Calculated properties

1. KBiP2S6 [P21, monoclinic]: r2SCAN+rVV10 volume 23.9 Å³/atom [experimental value: volume = 24.25 Å³/atom (293 K, diffraction)]
2. TlSnF3 [Cc, monoclinic]: r2SCAN+rVV10 volume 19.0 Å³/atom
3. CaCu2AlSe4 [I-42m]: PBE volume 24.0 Å³/atom
4. RbNaCrO4 [I-4, tetragonal]: r²SCAN volume 18.5 Å³/atom
5. CsGa27Ge25Te26 [P3, trigonal]: r2SCAN+rVV10 volume 31.5 Å³/atom
6. Cs4CdP2 [R-3m, rhombohedral]: r2SCAN+rVV10 volume 44.2 Å³/atom
7. SrFe3O6 [C2/m, monoclinic]: r²SCAN volume 13.5 Å³/atom
8. LiVO2 [P63/mmc, hexagonal], non-spin-polarized: r²SCAN volume 8.1 Å³/atom
9. α-Ga4GeO8: PBE volume 11.3 Å³/atom [experimental value: volume = 10.84 Å³/atom (diffraction)]
10. Na2PtS2 [Cmc21, orthorhombic]: r2SCANh volume 19.9 Å³/atom
11. SnGeS2 [Cm, monoclinic]: r2SCAN+rVV10 volume 23.0 Å³/atom
12. Zr2AsTe2 [R-3m, rhombohedral]: r2SCAN+rVV10 volume 26.2 Å³/atom
13. ScMoB4 [Cmmm, orthorhombic]: r²SCAN volume 9.9 Å³/atom
14. Ra2MnCl6 [Fm-3m, cubic]: r2SCAN+U volume 27.0 Å³/atom
15. ZrPt4 [P4/m, tetragonal]: PBE volume 16.4 Å³/atom
16. NaLa2MnO6 [P21/c]: PBE volume 12.9 Å³/atom
17. NdO(OH) [P21, monoclinic]: r²SCAN volume 12.5 Å³/atom
18. CsCu2VTe4 [Ama2, orthorhombic]: PBE volume 33.1 Å³/atom
19. AgCoF3 [R-3c, rhombohedral]: r2SCAN+U volume 12.6 Å³/atom
20. GdBiBr6 [R3, rhombohedral]: r2SCAN+rVV10 volume 35.1 Å³/atom
21. Cs3NiO2(O2) [P-1, triclinic]: r2SCAN+U volume 22.5 Å³/atom
22. CaTaO2N (calcium tantalum oxynitride) [Pna21, orthorhombic]: r2SCAN+rVV10 volume 12.2 Å³/atom
23. Cs3Ag3As2 [R-3m, rhombohedral]: PBE volume 34.7 Å³/atom
24. Nb2Co2GaSb [P-4m2, tetragonal]: r²SCAN volume 16.4 Å³/atom